DFT (PBE) run on Ba2PbZr2TiO9 [P3m1] finished: highest zone-centre vibration of the computed cell = 774.4 cm⁻¹
DFT (PBEsol) run on CuAl3 [R-3m, #166], (11-20)-oriented surface, 4.3 Å thick finished: work function = 4.3 eV
DFT (PBEsol) run on rutile vanadium dioxide [P42/mnm, #136], (100)-oriented surface, 4.5 Å thick finished: surface energy = 0.8 J/m²
PET-OMAD-S (machine-learned potential) run on Ga2AlAs2Sb [Pmn21, #31] finished: shear modulus (Hill average) = 35.11 GPa, Young's modulus (Hill average) = 87.95 GPa, Poisson's ratio (Hill average) = 0.252, Vickers hardness (empirical estimate) = 5.302 GPa, longitudinal speed of sound in a polycrystal = 4.638 km/s, transverse speed of sound in a polycrystal = 2.669 km/s
DFT (r2SCAN) run on tantalum disulfide, substitutional indium on the tantalum site in a sheet, In doping level: 25% finished: density of states within about 0.4 eV of the Fermi level = 0.364 states/eV per atom
rev-vdW-DF2 run on ScB7N8 [Cm], neutral N vacancy (site 4 of 8), 48-atom cell finished: largest spin moment on one atom = 0.384 μB
DFT (r2SCAN) run on IrTe2 [C2/m], (100) surface, 10.1 Å film finished: calculated band gap = 0.0 eV [experimental value: bulk IrTe2 (C2/m): band gap = 0 eV (a metal, no gap)]
DFT (PBEsol) run on delafossite AuAlO2 [R-3m, #166] finished: volume = 11 Å³ per atom
r2SCAN+rVV10 run on ordered Mg0.5Hg0.5In2S4 [F-43m, #216], substitutional gold on the mercury site, sublattice concentration 1/4 (remark: doubtful: it includes the strain energy of another functional's geometry) finished: substitution energy = 1.5 eV
rev-vdW-DF2 run on ScGeSbTe4 [Cm, #8] (remark: doubtful) finished: density of states within about 0.4 eV of the Fermi level = 0.126 states/eV per atom
DFT (LDA) run on CuZnO2 [P3m1], neutral Cu-on-Zn antisite, 36-atom cell finished: density of states within about 0.4 eV of the Fermi level = 0.704 states/eV per atom
DFT (r2SCAN) run on BaSrIn2O5 [Cc, #9], neutral indium vacancy defect (6-fold site), supercell size: 36 atoms, reference: pure elements (remark: doubtful: it includes the strain energy of another functional's geometry) finished: defect formation energy = 8.5 eV
PET-OMat-S (machine-learned potential) run on cadmium chromium sulfide thiospinel finished: shear modulus (Hill average) = 24.12 GPa, Young's modulus (Hill average) = 65.56 GPa, elastic constant C11 = 97.03 GPa, elastic constant C12 = 67.56 GPa, elastic constant C44 = 33.57 GPa, Poisson's ratio (Hill average) = 0.359
HSEsol run on AlB2-type titanium diboride [P6/mmm, #191] finished: calculated band gap = 0.0 eV [experimental value: band gap = 0 eV (a metal, no gap)]
optB88-vdW run on PbSnSe2Te [R3m, #160], substitutional bromine on the tellurium site, sublattice concentration 1/7 (remark: doubtful: it includes the strain energy of another functional's geometry) finished: substitution energy = -1.6 eV
RPBE+D3 run on LiAu3 [Pm-3m, #221], (111)-oriented surface, 9.2 Å thick (remark: doubtful) finished: density of states within about 0.2 eV of the Fermi level = 0.301 states/eV per atom